Compound	Space group	System	experiment	Theory	Remark	Volume [Å³ per atom]
tribarium tungstate (Ba3WO6)	Fm-3m	-	-	DFT-r2SCAN	-	17.4
BiSb3S2Se2Te2	Pm	uniaxial strain ε = -2.4% along [100]	-	rev-vdW-DF2	-	28.8
dialuminum triselenide (Al2Se3)	I41md	-	Al2Se3 (Cc): volume = 24.63 Å³/atom (diffraction)	r2SCAN+D3(BJ)	-	27.1
Ti4CoAg3	P4/mmm	-	-	DFT-HSE06	-	16.5
BaAg2HfTeS2Se	P1	-	-	DFT-PBEsol	-	26.7
Mo5W4	P-3m1	-	-	OFR2	-	15.6
Ba2IrO4	I4/mmm	-2% biaxial strain in the (001) plane	-	DFT-r2SCAN	-	15.0
Mn3FePd4	P4/mmm	-	-	DFT-r2SCAN	not the ground state	14.7
MgTi3Cu4	R-3m	-	-	DFT-PBEsol	-	14.2
BaBF5	Pmn21	+1.5% (001) biaxial strain	-	PET-OMat-S+D3(BJ) (machine-learned potential)	-	14.3
aluminium (Al)	R-3m	-	Al (Fm-3m): volume = 16.41 Å³/atom (diffraction)	HSE12s	-	16.4
Mo6AgSe8 Chevrel phase	-	-	-	PET-OMat-S (machine-learned potential)	-	21.2
Y2SiWO8	I-4	-	-	DFT-HSE06	-	11.6
U3Ru2NiAl3	P-62m	-	-	DFT-r2SCAN	doubtful	18.2
InNbP2O8	C2/m	6 GPa	-	DFT-HSE06	-	13.5
FeCo3Pt	P21/m	4 GPa	-	DFT-PBEsol	-	11.5
Nb6MoNi5	Immm	-	-	DFT-r2SCAN	-	14.8
C20H17N3O3	P1	-	volume = 10.45 Å³/atom (293 K, diffraction)	rVV10	-	9.5
L12 TiCo3	Pm-3m	-1.5% biaxial strain in the (110) plane	unstrained TiCo3 (Pm-3m): volume = 11.80 Å³/atom (diffraction)	DFT (LDA)	-	10.4
ZrFe2Pd9	P4/mmm	-	-	DFT-PBEsol	-	14.6
Co2Pt4AuCu	P4mm	-1.5% biaxial strain in the (110) plane	-	DFT-r2SCAN	-	14.0
TaMo2B2	P4/mbm	+1.6% (001) biaxial strain	-	r2SCAN+SOC	-	12.0
C18H16N2S4	P-1	-	-	r2SCAN+D3(BJ)	-	11.1
K2HgSe2	C2/m	-	-	DFT-r2SCAN	-	37.3